Simulation summary

BiSbSe3, sheet by HSE06@PBE → valence band maximum below the vacuum level 5.94 eV
HfGeO4 (Cmmm), (100) surface, 12.9 Å film by DFT (PBE) → valence band maximum below the vacuum level 7.87 eV
copper oxide Cu$_2$O (Pn-3m, #224), (111) face, 5.0 Å thin film by vdW-DF-cx → valence band maximum below the vacuum level 5.39 eV [experiment: ionisation energy = 5.78 eV ((111) face, 90 K, 6 eV laser photoemission)]
GaInSbAs (11-20) surface (P3m1, #156), 8.6 Å thin film by DFT-LDA → valence band maximum below the vacuum level 4.98 eV
tin sulfide SnS$_2$, sheet by HSE06@PBE → valence band maximum below the vacuum level 7.31 eV
Bi2O2Te, (101) film, about 8 Å thick (on the ordered crystal's own axes), with Sb for the outermost Bi by HSEsol → valence band maximum below the vacuum level 5.20 eV
Cd$_2$SSe (11-20) surface (P3m1, #156), 4.2 Å thin film by DFT (PBEsol) → valence band maximum below the vacuum level 6.03 eV
antifluorite Li$_2$O (111) surface, 21.4 Å thin film by HSE06@PBE → valence band maximum below the vacuum level 5.23 eV
SnGe2SeTe2 (P3m1), (11-20) surface, 8.4 Å film by DFT (PBE) → valence band maximum below the vacuum level 4.77 eV
hafnium zirconium sulfide HfZrS$_6$ (Pm, #6), sheet, layer number N = 1 by PBE+D3(BJ) (remark: doubtful) → valence band maximum below the vacuum level 5.97 eV
SnGeSi$_4$ (11-20) surface (P3m1, #156), slab thickness 6.1 Å, H-passivated by DFT-LDA → valence band maximum below the vacuum level 4.91 eV
SnGeSi (001) surface (C2/m, #12), slab thickness 16.0 Å, H-passivated by r2SCAN+D3(BJ) → valence band maximum below the vacuum level 4.70 eV